First-principles data

formula & symmetry & case & method & remark & result & lab value \\
\hline
Ca$_{12}$Be$_{17}$O$_{29}$ & F$\bar{4}$3m & - & hybrid DFT (HSE06) & - & calculated electronic band gap 5.05 eV & - \\
CdSiN$_2$ & Pna2$_1$ & - & r2SCAN+rVV10 & - & E$_f$ -0.79 eV per atom & - \\
CaGe$_2$B$_2$O$_8$ & Pnma & - & DFT (r2SCAN) & - & G 53 GPa; elastic modulus (E) 135 GPa & - \\
diamond cubic Si & Fd-3m & - & r2SCAN+rVV10 & - & cell volume per atom 20.1 Å3/atom & volume = 20.02 Å³/atom (298 K, diffraction) \\
ferroelectric orthorhombic zirconium dioxide & - & - & DFT (r2SCAN) & - & ρ$_{calc}$ 5.98 g/cm^3; energy relative to competing phases 17 meV atom⁻¹; crystal binding energy relative to isolated atoms 7.50 eV per atom & ZrO2 (monoclinic, P21/c): density = 5.65 g/cm³; ZrO2 (phase not stated): cohesive energy = 7.6 eV per atom \\
ZrGa8C7 & R-3m & - & hybrid DFT (HSE06) & - & net spin moment 0.00 Bohr magnetons per atom & - \\
CdZnSn$_2$Sb$_4$ & I$\bar{4}$ & nitrogen in an interstitial position & r2SCAN+rVV10, against HSE06's band edges & - & donor level below the CBM 0.21 eV; min(E$_T$ − E$_V$, E$_C$ − E$_T$) for the deepest defect level 0.14 eV & - \\
Cu$_2$Al$_2$TeS$_3$ & C2 & fluorine in an interstitial position & the study of a defect (r2SCAN, against HSE06's band edges, with one trapped carrier's self-interaction removed) & - & formation energy of the defect with the Fermi level at mid-gap, under growth conditions that favour it 1.31 eV; ΔE$_f$ of the interstitial (E$_F$ at mid-gap, μ of the pure element) -3.35 eV & - \\
YSc$_3$O$_6$ & P2$_1$/m & - & hybrid DFT (HSE06) & - & calculated electronic band gap 4.27 eV & - \\
Sc11Co4In9 & Cmmm & (110) surface & DFT (r2SCAN) & - & molecular H$_2$ adsorption energy (DFT, r2SCAN) -0.29 eV & - \\
NbPd$_6$Au$_5$ & Cmmm & - & DFT (r2SCAN) & - & net spin moment 0.00 Bohr magnetons per atom & - \\
Sr$_2$ZnGe$_2$O$_7$ melilite & - & - & DFT (r2SCAN) & - & cell volume per atom 14.8 Å3/atom & volume = 14.75 Å³/atom (diffraction) \\
Ba$_9$Nb$_{10}$O$_{30}$ (11$\bar{1}$) & P$\bar{1}$ & - & DFT (r2SCAN) & - & vacuum work function 2.44 eV & - \\
Ta2NbRu3 & Pmma & (311) surface & DFT (r2SCAN) & - & surface energy γ 2.31 J m⁻² & - \\
SrYNi2P2 & P63/mmc & - & DFT (r2SCAN) & - & G 56 GPa; elastic modulus (E) 142 GPa & - \\
Ba$_2$Mg$_{15}$Al$_2$ (11$\bar{2}$0) & R$\bar{3}$m & - & DFT (r2SCAN) & - & surface energy γ 0.73 J m⁻² & - \\
3C-gallium phosphide (110) & - & slab: large & DFT (r2SCAN) & - & adsorption energy of H$_2$O calculated with this run's functional -1.00 eV & - \\
FeAlTiO$_5$ & Cmc2$_1$ & - & r2SCAN+U & - & largest local moment 3.88 μ_B; magnetisation μ$_{0M}$ 0.00 T; lowest energy among non-FM spin configurations, referenced to FM -95 meV per magnetic atom & - \\
MnFe$_5$ & Amm2 & - & DFT (r2SCAN) & - & ρ$_{calc}$ 7.34 g/cm^3; energy relative to competing phases 150 meV atom⁻¹; crystal binding energy relative to isolated atoms 4.28 eV per atom; electronic DOS g(E$_F$) 0.71 per eV per atom & - \\
Mn3Ga & I4/mmm & (111) surface & DFT (r2SCAN) & - & surface energy γ 1.58 J m⁻² & - \\
Ca$_{16}$LaZr$_{15}$O$_{48}$ & P$\bar{1}$ & - & r2SCAN0 & - & cell volume per atom 12.9 Å3/atom & - \\
Ti2MoPd & P4/mmm & - & r2SCAN+rVV10 & - & calculated electronic band gap 0.00 eV & - \\
tristrontium aluminate & P2$_1$ & - & r2SCAN+rVV10 & - & cell volume per atom 16.9 Å3/atom & - \\
MgCoSi$_2$ (010) & Cmcm & - & RPA, on RPBE's structures & - & E$_{ads}$^RPA(CO) -0.45 eV & - \\
Ti$_3$GeO$_7$ & P2$_1$/m & - & DFT (r2SCAN) & - & E$_f$ -2.89 eV per atom & - \\
Ag8MoSb7S8 & P1 & - & r2SCAN+rVV10 & - & ρ$_{calc}$ 5.95 g/cm^3; energy relative to competing phases 180 meV atom⁻¹; crystal binding energy relative to isolated atoms 3.22 eV per atom; electronic DOS g(E$_F$) 0.12 per eV per atom & - \\
Sc$_2$O (112) & I4$_1$/amd & - & DFT (r2SCAN) & - & surface energy γ 1.51 J m⁻² & - \\
Sc4NiCd3 & P4/mmm & - & DFT (r2SCAN) & - & calculated electronic band gap 0.00 eV & - \\
TaFe$_7$Co$_{24}$ & Pm$\bar{3}$m & - & DFT (r2SCAN) & - & largest local moment 3.01 μ_B; magnetisation μ$_{0M}$ 1.97 T; absolute value of the spin polarization at E$_F$ 57 %; lowest energy among non-FM spin configurations, referenced to FM 56 meV per magnetic atom & - \\
Mg4Al3Cr4AsS16 & P2/m & (10-1) surface & DFT (r2SCAN) & - & surface energy γ 0.91 J m⁻² & - \\
GaTi$_3$N$_2$ (10$\bar{1}$0) & P6$_3$/mmc & - & RPBE & on (10−10), with the saddle 0.09 eV below the gas & RPBE activation energy for H$_2$O dissociation from the gas phase 0.00 eV & - \\
Cd$_3$Ta$_2$O$_8$ & C2/c & - & DFT (r2SCAN) & - & ρ$_{calc}$ 7.64 g/cm^3; energy relative to competing phases 42 meV atom⁻¹; crystal binding energy relative to isolated atoms 5.49 eV per atom & - \\